| Formula | Space group | System | Method | Remark | Result | experiment |
|---|---|---|---|---|---|---|
| molybdenum trioxide (MoO<sub>3</sub>) | Cmcm | - | PET-OMAD-S (machine-learned potential) | - | volume per atom 14.1 Å³/atom | MoO3 (Pnma): volume 12.68 Å³/atom (293 K, diffraction) |
| InPb<sub>4</sub>Te<sub>5</sub>(110) slab | I4/mmm | film thickness 12.8 Å | DFT (PBEsol) | - | theoretical E<sub>gap</sub> 0.00 eV | - |
| rutile SnO2 | P42/mnm | - | PBE0@PBE | - | theoretical maximum gap around the Fermi energy 3.069 eV; theoretical E<sub>LUMO</sub> − E<sub>HOMO</sub> 3.069 eV | band gap 3.6 eV (rutile, direct, low temperature) |
| InGaP2 | P3m1 | (11-20) surface, 8.1 Å film | HSE06@PBE | - | conduction band minimum below the vacuum level 3.50 eV | - |
| In<sub>2</sub>ScGaAl<sub>4</sub>O<sub>12</sub> | P1 | - | optB88-vdW | - | theoretical E<sub>gap</sub> 2.46 eV | - |
| CoAgAl(100) slab | I4mm | film thickness 7.3 Å | DFT (PBE) | - | electron work function 4.03 eV | - |
| GeSiO<sub>4</sub> | Pc | neutral hydrogen interstitial defect (H<sub>i</sub>), 24-atom supercell | DFT (PBEsol) | doubtful | largest local spin magnetic moment μ<sub>spin</sub> 0.109 μB | - |
| GeSi<sub>2</sub>C<sub>2</sub>Sn | P3m1 | gallium substituting for silicon (Ga<sub>Si</sub>) (next to 4 Ge), 8.33% Ga-doped | DFT (PBE) | - | N(E) within ~0.4 eV of E<sub>F</sub> 0.136 states/eV per atom | - |
| NiAl | - | (110) film, about 8 Å thick | DFT (PBE) | - | N(E) within ~0.2 eV of E<sub>F</sub> 0.545 states/eV per atom | - |
| alpha-cristobalite-like carbon dioxide(100) slab | - | film thickness 9.9 Å | DFT (PBE) | - | theoretical minimum direct band gap 4.368 eV | - |
| Ga<sub>3</sub>Sc<sub>2</sub>AlN<sub>6</sub>(10-10) slab | P31m | film thickness 4.9 Å | DFT (PBEsol) | - | E<sub>vac</sub> − E<sub>VBM</sub> 4.30 eV | - |
| SnGe<sub>2</sub>SeTe<sub>2</sub>(11-20) slab | P3m1 | film thickness 4.2 Å | PET-MAD-S 1.6 (machine-learned potential) | - | surface energy γ 0.22 J/m^2 | - |